First-principles data

Within DFT (PBE), CoPd (P-6m2) is found to have a DOS near EF (about ±0.2 eV) of 0.984 states/eV per atom, a mean Fermi speed of 3.455 10⁵ m/s, a spin polarization around the Fermi energy of -74.10 % and a largest local magnetic moment (spin contribution) of 1.898 Bohr magnetons. In the lab, CoPd (phase not stated) shows an ordered moment of 1.97 μB (for Co, neutron diffraction).
An isolated sheet of tungsten(IV) selenide (strained +2% along both in-plane axes) was studied in HSE06@PBE, where its calculated bandgap equals 1.8 eV.
CdZn2S3 (Imm2) (-0.5% biaxial strain parallel to (100)) was studied in PET-OMat-S+D3(BJ) (machine-learned potential), where its average volume per atom equals 21 Å³ per atom.
cubic perovskite caesium calcium fluoride (+2.25% [110]/[001] shear strain) was studied in DFT (PBEsol), where its low-frequency dielectric constant equals 10.
Within DFT (PBE), BaSrHfPbO6 (Pmm2) is found to have an enthalpy of formation of -2.5 eV per atom.
Within rev-vdW-DF2, MgPbO2 (P4mm) is found to have a hole effective mass mh* harmonically averaged over directions of 1.371 m_0.
Li2IrMoO6 (R3) was studied in PET-OMat-S (machine-learned potential), where its stiffness matrix element C44 equals 128.2 GPa.
Within DFT (PBEsol), TiGeSi (C2/c) (+0.5% [100] uniaxial strain) is found to have a calculated bandgap of 0.0 eV.
Cu2CdGeTe4 (I-4) (+1.5% biaxial strain in the (110) plane) was studied in DFT (PBE), where its total energy per atom referenced to zero strain equals 3.248 meV atom⁻¹ and its ⟨σ∥⟩ (tension positive) equals 1.117 GPa.
Within DFT (PBEsol), TiCrN2 (R-3m) is found to have a net magnetization of 0.5 Bohr magnetons per atom.
Within DFT (PBEsol), Cu2InGaO4 (C2/m) is found to have a CBM effective mass of 0.46 m_0.
berlinite aluminum orthophosphate (P3121) (-2% biaxial strain parallel to (0001)) was studied in DFT (PBE), where its total energy per atom referenced to zero strain equals 2.776 meV atom⁻¹ and its ⟨σ∥⟩ (tension positive) equals -1.451 GPa.
BaPbSn2O6 (P4/mmm) was studied in HSEsol, where its calculated bandgap equals 2.7 eV.
Within DFT (r2SCAN), an isolated sheet of Pb2Si4As3P3 (remark: doubtful) is found to have an electron affinity of 4.4 eV.
Rb4Au6S5 (P31m) was studied in DFT (PBEsol), where its crystallographic density Dx equals 6.269 g cm⁻³, its average distance from each atom to its closest neighbor equals 2.594 angstrom, its lattice parameter a equals 9.995 angstrom, its unit cell dimension c equals 5.156 angstrom and its average distance from the Rb site to its first coordination shell equals 3.729 angstrom.
potassium hexachlorotellurate(IV) (Fm-3m) was studied in MACE-MPA-0 (machine-learned potential), where its average volume per atom equals 31 Å³ per atom. Experiment gives it a volume of 28.96 Å³/atom (diffraction).
Within DFT (PBE), CoFe (C2/m) (ε = +4.5% along [010], all other strain components zero) is found to have a net magnetization of 2.2 Bohr magnetons per atom. As measured, unstrained CoFe (ordered CsCl type, Pm-3m) has a saturation moment per atom of 2.5 μB (298 K, atomically ordered, approximate value).
Within WC, an isolated sheet of PbBi2Se4 is found to have a CBM effective mass of 0.11 m_0.
ordered Ga0.5Al0.5N (Pmc21) (-2% [010] uniaxial strain) was studied in DFT (PBEsol), where its longest Ga bond length in the first coordination shell equals 1.958 angstrom and its strain averaged over the two transverse directions equals 0.507 %.
Within PBE+D3(BJ), NbW2MoS8 (Pmm2) (+2% biaxial strain parallel to (010)) is found to have a DOS near EF (about ±0.4 eV) of 0.224 states/eV per atom, a total energy per atom referenced to zero strain of 11.53 meV atom⁻¹ and a ⟨σ∥⟩ (tension positive) of 5.207 GPa.
Within vdW-DF-cx, SiGe5N8 (Pm) is found to have a CBM effective mass of 0.30 m_0.
Within revPBE, W3Mo2 (Fmmm) is found to have a DOS near EF (about ±0.2 eV) of 0.530 states/eV per atom.
Within DFT (PBEsol), Co2Cu3 (R-3m) (+3% biaxial strain parallel to (0001)) is found to have a strain perpendicular to the (0001) plane of -1.880 %.
Y2TiCoO6 (Fm-3m) was studied in DFT (PBEsol), where its calculated bandgap equals 0.0 eV.
Within DFT (PBE), Cu3AsS4 (Pmn21) (+1.5% biaxial strain in the (001) plane) is found to have a lattice parameter a of 7.576 angstrom, a lattice parameter b of 6.570 angstrom, a unit cell dimension c of 6.127 angstrom, a crystallographic density Dx of 4.288 g cm⁻³, an average distance from each atom to its closest neighbor of 2.300 angstrom and a shortest bond length from As to its first coordination sphere of 2.300 angstrom. As measured, Cu3AsS4 (Pmn21) has a = 7.399, b = 6.428, c = 6.145 Å (diffraction, on the paper's own axes). As measured, unstrained Cu3AsS4 (enargite, Pmn21) has a density of 4.45 g/cm³ (natural mineral).
Within DFT (PBE), Ir2B3C (Pmn21) is found to have a DOS near EF (about ±0.4 eV) of 0.351 states/eV per atom.
Within rSCAN, Ga (Cmce) (+3.6% biaxial strain in the (100) plane, other dimensions held) is found to have a DOS near EF (about ±0.2 eV) of 0.214 states/eV per atom.
Within PBE+D3(BJ), W3NbS4Se4 (P3m1) is found to have an enthalpy of formation of -0.8 eV per atom.
ordered Sn0.5Si0.5O2 (F-43m) was studied in AM05, where its νH equals 0.421, its polycrystalline longitudinal sound velocity equals 6.963 km s⁻¹, its polycrystalline shear wave velocity equals 2.567 km s⁻¹ and its Debye temperature derived from elastic moduli equals 305.0 K.
PdRu5GeSi5 (P4mm) was studied in WC, where its DOS near EF (about ±0.4 eV) equals 0.556 states/eV per atom.
Within SCAN, In6GaAs7 (R3m) is found to have a calculated bandgap of 0.0 eV.
Within DFT (r2SCAN), Pb2HfTiSe6 (Pmm2) (remark: doubtful: it includes the strain energy of another functional's geometry) is found to have an enthalpy of formation of -0.9 eV per atom.